GGA-PBEsol gives IrCoCu₄Al₆ (#10) a shortest distance from Cu to its first shell of neighbours of 2.336 Å and a longest distance from Cu to its first shell of neighbours of 2.441 Å. SevenNet-0 (machine-learned potential) predicts that ordered InP<sub>0.5</sub>As<sub>0.25</sub>Sb<sub>0.25</sub> (P-42m, no. 111) has an energy of formation of -0.2 eV per atom. GGA-PBE gives MoAg (Cmmm) (+2% biaxial strain in the (100) plane, other dimensions held) a mean distance to the nearest neighbour of 2.691 Å and a shortest distance from Ag to its first shell of neighbours of 2.691 Å. DFT-LDA gives ordered Hf<sub>0.75</sub>Zr<sub>0.25</sub>S<sub>2</sub> (C2/m, no. 12) (remark: doubtful: the gap is so narrow that the bands may be crossed or inverted) a theoretical band gap of 0.1 eV. In the lab, Fe0.25Co0.25Ni0.25Pd0.25 (alloy, Fm-3m) shows a saturation moment per atom of 1.478 μB (magnetization isotherm at 50 K). WC gives FeCoPdNi (Pmmm, no. 47) a net moment of 1.4 μB per atom. GGA-PBEsol predicts that PbGe<sub>7</sub> (P3m1, no. 156) has a density of states within about 0.2 eV of the Fermi level of 0.124 states/eV per atom. GGA-PBE gives YScAl<sub>2</sub>N<sub>4</sub> (P2/m, no. 10) a theoretical smallest direct gap of 0.728 eV. CHGNet 0.3.0+D3(BJ) (machine-learned potential) predicts that Sr<sub>2</sub>AlNbO<sub>6</sub> (P4/mmm, no. 123) (biaxial ε<sub>∥</sub> = -0.8%, (001) plane) has an energy relative to the unstrained cell of 1.931 meV/atom and a mean in-plane stress, positive in tension of -3.184 GPa. In experiments on unstrained AgCl (Fm-3m), the volume is 21.33 Å³/atom (diffraction). GFN1-xTB (tight binding) predicts that B1 AgCl (biaxial ε<sub>∥</sub> = -1.5%, (110) plane) has a volume of 22 Å³ per atom. GW (G0W0@LDA) predicts that ordered Mg<sub>0.5</sub>Hg<sub>0.5</sub>I<sub>2</sub> (P-4m2, no. 115) has a theoretical band gap of 2.9 eV. In experiments on C (diamond, Fd-3m), the highest zone-centre phonon is 1332 cm⁻¹ (single crystal, T2g, Raman). rev-vdW-DF2 predicts that C (R-3m) (remark: without LO-TO splitting) has a top optical phonon of 1577 cm⁻¹. revPBE predicts that Ga<sub>2</sub>NAs (P-4m2, no. 115) (sheared by +3.38% between the [100] and [001] axes) has an energy relative to the unstrained cell of 3.788 meV/atom and a shear stress of 2.031 GPa. DFT-LDA predicts that CrMoO<sub>6</sub> (P4mm, no. 99) (remark: doubtful: it relaxed to a cell whose proportions differ from the given one's by over 8%) has a theoretical band gap of 0.0 eV. r²SCAN predicts that TaSbO5 (I4mm) has a volume of 18 Å³ per atom. r²SCAN predicts that BaSr<sub>2</sub>Ni<sub>6</sub>O<sub>12</sub> (P-6, no. 174) has a largest spin moment on one atom of 1.210 μB. GGA-PBE gives Ta4WZrC6 (P3m1) a volume of 11 Å³ per atom. SevenNet-0 (machine-learned potential) gives TaNbN (P4/nmm, no. 129) a bulk modulus of 168 GPa. PET-MAD-S 1.6 (machine-learned potential) gives ordered Sn<sub>0.125</sub>Ge<sub>0.75</sub>Si<sub>0.125</sub> (P3m1, no. 156) (ε_[0001] = +3%, uniaxial) a volume of 25 Å³ per atom. WC predicts that BaPbZr<sub>2</sub>O<sub>6</sub> (Fm-3m, no. 225) has a theoretical band gap of 2.9 eV. PET-OMat-S (machine-learned potential) gives TiMn<sub>6</sub>Al<sub>3</sub>As<sub>3</sub> (P-6m2, no. 187) a shear modulus (Hill average) of 90.89 GPa, a Young's modulus (Hill average) of 221.3 GPa, an elastic constant C11 of 274.4 GPa, an elastic constant C12 of 100.2 GPa, an elastic constant C13 of 39.40 GPa and an elastic constant C33 of 273.3 GPa. When unstrained MnNiO3 (R-3) is measured, the saturation moment per atom is 0.152 μB (0 K). PBEsol+U predicts that ilmenite-type MnNiO<sub>3</sub> (biaxial ε<sub>∥</sub> = -0.8%, (0001) plane) has a net moment of 0.2 μB per atom. PET-OMAD-S (machine-learned potential) predicts that TaCu (R-3m) has a bulk modulus of 183 GPa. GGA-PBEsol gives In<sub>2</sub>GaP<sub>3</sub> (I-4m2, no. 119) (-3% (001) biaxial strain, out-of-plane dimension fixed) an energy relative to the unstrained cell of 22.92 meV/atom and a mean in-plane stress, positive in tension of -5.465 GPa. GGA-PBEsol gives Mn<sub>3</sub>AlC (Pm-3m, no. 221) (ε_[110] = -0.8%, uniaxial) a theoretical band gap of 0.0 eV. GGA-PBE gives GaBNP (Pm, no. 6) (same cell size and shape as AlBNP) a density of states within about 0.2 eV of the Fermi level of 0.092 states/eV per atom. DFT-LDA predicts that Mn<sub>4</sub>CoP (P4/mcc, no. 124) has a theoretical band gap of 0.0 eV. GGA-PBEsol gives Ni<sub>2</sub>NCl (P3m1, no. 156) an energy of formation of 0.1 eV per atom. GGA-PBEsol predicts that a sheet of WSeTe (-0.5% uniaxial strain along a shortest lattice vector) has an electron affinity of 3.4 eV. Experiment gives PbSe (Fm-3m) at ambient pressure a bulk modulus of 54.1 GPa. WC predicts that PbSe (Fm-3m, no. 225) (4 GPa) has a bulk modulus of 74 GPa. LAK gives TiWPtCu (P4mm, no. 99) a density of states within about 0.2 eV of the Fermi level of 0.974 states/eV per atom and a mean Fermi velocity of 2.087 10⁵ m/s. MACE-MPA-0 (machine-learned potential) predicts that CoFe (Cm, no. 8) (ε_[100] = +2.4%, uniaxial) has an energy relative to the unstrained cell of 3.214 meV/atom and a uniaxial stress, positive in tension of 3.652 GPa. Experiment gives unstrained InP (F-43m) a volume of 25.03 Å³/atom (diffraction). SevenNet-0+D3(BJ) (machine-learned potential) predicts that InP (ε_[110] = -0.5%, uniaxial) has a volume of 25 Å³ per atom.